Ag₂SnGeS₄ [Pmn2₁] / r2SCAN / longitudinal piezoelectric e constant maximised over direction 0.44 C/m2 / unsigned hydrostatic piezo coefficient dh 2.4 pC/N / largest squared thickness coupling factor 2.6 % / largest thin-film piezoelectric coefficient e31,f 0.47 C/m2 / maximum thin-film energy harvesting figure of merit 2.5 GPa
Be2TeSe [I-42d] / r2SCAN (remark: signs depend on the cell's orientation) / piezoelectric modulus e14 0.27 C/m2 / piezoelectric modulus e36 0.26 C/m2
Er₂Mn₂O₇ pyrochlore / r2SCAN+U / volume per atom 10.8 Å3/atom [measured: volume 10.94 Å³/atom (diffraction)]
suredaite (PbSnS₃), at 600 kelvin / r2SCAN+rVV10 / lattice contribution to the thermal conductivity along a within one grain of size 100 nm 0.48 W/(m K) / κL ∥ b (within one 100 nm grain) 1.4 W/(m K) / lattice thermal conductivity κL of an individual 100 nm crystallite along the c axis 0.49 W/(m K)
double perovskite Sr₂YNbO₆, conduction electrons / HSE06+SOC / absolute Seebeck coefficient S(T = 900 K) at doping level N = 1e+18 cm⁻³ -760 μV K⁻¹ / absolute Seebeck coefficient S(T = 900 K) at doping level N = 1e+19 cm⁻³ -562 μV K⁻¹ / absolute Seebeck coefficient S(T = 900 K) at doping level N = 1e+20 cm⁻³ -367 μV K⁻¹ / absolute Seebeck coefficient S(T = 900 K) at doping level N = 1e+21 cm⁻³ -185 μV K⁻¹
Mg2MnO4 [P4122], at 300 K / r2SCAN+U / κL along a 25 W/(m K) / κL,b 25 W/(m K) / lattice thermal conductivity along the c axis 27 W/(m K)
Na5Nd4Ge4O16F [I-4] / r2SCAN / frequency of the highest polar LO mode 838 cm^-1
WMoS₄ [P6̄m2] / r2SCAN+rVV10 / rms vibrational amplitude of tungsten in the c direction at 298 K 0.074 Å / rms vibrational amplitude of tungsten in a direction perpendicular to c at 298 K 0.055 Å / rms vibrational amplitude of molybdenum in the c direction at 298 K 0.076 Å / rms vibrational amplitude of molybdenum in a direction perpendicular to c at 298 K 0.057 Å / rms vibrational amplitude of sulfur in the c direction at 298 K 0.079 Å / rms vibrational amplitude of sulfur in a direction perpendicular to c at 298 K 0.071 Å
HoHSe [P-6m2] / r2SCAN (remark: signs depend on the cell's orientation) / second-order non-linear optical coefficient d22 -10.3 pm/V
BaBe(PO₄)F [Cc], at 600 kelvin / r2SCAN / lattice thermal conductivity κL 1.3 W/(m K) / isotopically pure κph 1.3 W/(m K) / lattice thermal conductivity at a crystallite size of 100 nm 1.2 W/(m K) / phonon thermal diffusivity 0.46 mm²/s / CV per unit volume 2.88 MJ/(m³ K) / heat-capacity-weighted anharmonic linewidth (% of frequency) 4.5
LiV(PO4)F [P-1] / r2SCAN+U / minimum phosphorus–oxygen bond distance d_min 1.52 Å / minimum lithium–fluorine bond distance d_min 1.88 Å / minimum vanadium–oxygen bond distance d_min 1.95 Å
ZnBeSe₂ [Pna2₁] / r2SCAN / rms displacement of Se along the a axis at 298 K 0.084 Å / rms displacement u_rms of Se along [010] at T = 298 K 0.084 Å / rms vibrational amplitude of selenium in the c direction at 298 K 0.082 Å
FeInF₆ [P3̄1c] / r2SCAN+U / vib. free energy (50 K) 52 meV atom⁻¹ / vib. free energy (100 K) 50 meV atom⁻¹ / vib. free energy (200 K) 38 meV atom⁻¹ / vib. free energy (298 K) 17 meV atom⁻¹ / vib. free energy (600 K) -85 meV atom⁻¹ / vib. free energy (1000 K) -279 meV atom⁻¹
Heusler Ru₂VGa, conduction electrons / r2SCAN+SOC (remark: The undoped crystal's own electrons and holes change the coefficient by 10 μV/K or more up to 10²¹ per cm³ at 300 K, up to 10²¹ at 600 K and up to 10²¹ at 900 K, and the second set's often at heavier doping and lower temperature too. Those values, of which some even have their sign reversed, hang on the overlap, and on giving electrons and holes the same relaxation time. HSE06 gives these bands no gap) / maximum power factor per unit relaxation time (PF/τ) at 300 K 0.060 ×10¹⁰ W/(m K² s) / maximum power factor per unit relaxation time (PF/τ) at 600 K 0.18 ×10¹⁰ W/(m K² s) / maximum power factor per unit relaxation time (PF/τ) at 900 K 0.26 ×10¹⁰ W/(m K² s)
BaCoNb₂O₈ [P1̄], at 600 kelvin / r2SCAN+U / 50% thermal conductivity accumulation frequency 65 cm^-1 / 90% thermal conductivity accumulation frequency 622 cm^-1
double perovskite Ba₂HoTaO₆ / r2SCAN (remark: has imaginary modes; without LO-TO splitting) / highest phonon wavenumber at q = 0 (without LO–TO splitting) 830 cm^-1